First-principles data

[DFT-LDA] hcp Mn (P63/mmc), (0001) surface, 8.0 Å film (remark: doubtful): specific surface energy = 3.36 J/m2
[GGA-PBEsol] AuSn2Sb2 (Aea2), (100) surface, 9.9 Å film: calculated band gap E_g = 0.00 eV
[GGA-PBEsol] Ta2NbC3 (tantalum niobium carbide) (No. 71), (010) facet, 4.4 Å thick layer: specific surface energy = 1.95 J/m2
[GGA-PBE] LiNbO3 (lithium niobium oxide), (0001)-oriented slab, roughly 9 Å in thickness, outermost Li sites occupied by K: E_vac − E_CBM = 0.50 eV
[GGA-PBEsol] delta′-NbN (P63/mmc), (10-10) surface, 10.2 Å film: specific surface energy = 2.58 J/m2
[GGA-PBEsol] ordered Ta0.5Nb0.5N (No. 150): formation energy per atom = -1.37 eV per atom
[revPBE] (110)-oriented GeSiW surface (No. 107), 9.3 Å thick layer: E_vac − E_F = 4.46 eV
[r²SCAN] Fe2CoNiB4 (iron cobalt nickel boride) (No. 6), neutral Fe on the Ni site, 32-atom cell, chemical potentials of the pure elements (remark: doubtful: it includes the strain energy of another functional's geometry): energy of formation = 0.20 eV
[PET-OMAD-S (machine-learned potential)] Mo3GeSi5 (Cm): incompressibility = 196 GPa
[PET-OMat-S (machine-learned potential)] TiTaV2O8 (titanium tantalum vanadium oxide) (No. 10) (remark: doubtful: the cell and its end members may not have kept one structure): ΔH_mix relative to TiV3O8 (P2/m) and TiTa3O8 (P2/m) = -93.92 meV atom⁻¹
[GGA-PBE] Ge4HfO16SiSn2 (No. 1): conduction-band effective mass = 0.58 mₑ
[r²SCAN] CrMnAs2, (010) film, about 12 Å thick (on the ordered crystal's own axes), with Fe for the outermost Cr (remark: doubtful): E_vac − E_F = 3.86 eV
[DFT-LDA] ordered Hg0.5Zn0.5Se (No. 156): calculated band gap E_g = 0.00 eV
[r²SCAN] (11-20)-oriented wurtzite Si0.5Ge0.5 surface, H-terminated 5.9 Å slab: E_vac − E_CBM = 2.76 eV
[PET-OMat-S+D3(BJ) (machine-learned potential)] HgTe (mercury telluride) (No. 216), (110) facet, 11.8 Å thick layer: specific surface energy = 0.27 J/m2
[GGA-PBE] Mo2S2Se4W, neutral Mo vacancy (next to 4 S and 2 Se) in a sheet, 27-atom supercell (remark: doubtful: the moment doesn't fit the electron count, so bands are partly filled on this k-mesh): net spin magnetisation per cell = 1.466 μB, maximum local spin moment = 0.173 μB
[WC] (001)-oriented cubic CTa surface, 9.0 Å thick layer: near-Fermi-level density of states (DOS, window half-width ≈ 0.2 eV) = 0.320 states/eV per atom
[PBE0@PBE] clinopyroxene GeMgO3 (No. 15), substitutional Li impurity at the Mg site (site 1 of 2), 25% Li-doped: calculated largest eigenvalue gap in the neighborhood of the Fermi level = 2.723 eV, calculated energy gap between occupied and unoccupied states = 2.225 eV, net spin magnetisation per cell = 1 μB, maximum local spin moment = 0.256 μB; vs lab value: undoped GeMgO3 (Pbca): optical gap = 5.68 eV (polycrystal, 295 K, diffuse reflectance)
[vdW-DF] LiAg2Ga intermetallic (No. 225), substitutional Si impurity at the Ga site, substitution level 1/8: near-Fermi-level density of states (DOS, window half-width ≈ 0.4 eV) = 0.265 states/eV per atom
[MACE-MPA-0 (machine-learned potential)] Ag2In2Se3Te (No. 42): Voigt–Reuss–Hill shear modulus = 11.40 GPa, E_VRH = 31.16 GPa, ω_max(Γ) of the simulation cell = 180.1 cm⁻¹, ΔH_mix relative to AgInTe2 (P-4m2) and AgInSe2 (P-4m2) = 1.638 meV atom⁻¹, ν_VRH = 0.367, longitudinal wave velocity of the polycrystalline aggregate = 3.138 km/s
[r²SCAN] NiCu5 intermetallic (No. 12) (remark: doubtful: it includes the strain energy of another functional's geometry): formation energy per atom = 0.02 eV per atom
[GGA-PBE] (010)-oriented FeB-type LaSi surface, 5.9 Å thick layer (remark: doubtful: it includes the strain energy of another functional's geometry): specific surface energy = 0.88 J/m2
[RPBE] Hf3S5Te, neutral S vacancy (site 4 of 5) in a sheet, 27-atom supercell (remark: doubtful): E_vac − E_F = 4.51 eV
[DFT-LDA] AgCuIn4 intermetallic (No. 97), neutral Cu on the In site, 24-atom cell, chemical potentials of the pure elements (remark: doubtful: it includes the strain energy of another functional's geometry): energy of formation = 0.87 eV
[GGA-PBE] ScGaAl2N4 (scandium gallium aluminum nitride) (No. 99), (110) facet, 8.6 Å thick layer: E_vac − E_CBM = 3.04 eV
[r²SCAN] Ga2NAs (Cm): near-Fermi-level density of states (DOS, window half-width ≈ 0.4 eV) = 0.036 states/eV per atom
[r²SCAN] SSeZr (No. 8), 2D sheet, 1 layer thick (remark: doubtful): E_vac − E_CBM = 5.23 eV
[GGA-PBE] Na2LiNi3O6 (sodium lithium nickel oxide) (No. 2), (001) facet, 12.4 Å thick layer: calculated band gap E_g = 0.00 eV
[DFT-LDA] Zn2CdHg3Te6 (zinc cadmium mercury telluride) (No. 8), (010) facet, 6.7 Å thick layer: IP = 5.46 eV
[GGA-PBEsol] CSi3 (Pm), neutral Si vacancy (site 2 of 9), 24-atom cell, C-rich: energy of formation = 0.44 eV
[WC] AgBr3Cl3Cs2In (No. 42) (remark: doubtful: it includes the strain energy of another functional's geometry): ΔH_mix relative to Cs2AgInCl6 (Fm-3m) and Cs2AgInBr6 (Fm-3m) = 6.450 meV atom⁻¹
[GGA-PBE] CoPtNi (Imm2), (010) surface, 9.1 Å film: E_vac − E_F = 4.90 eV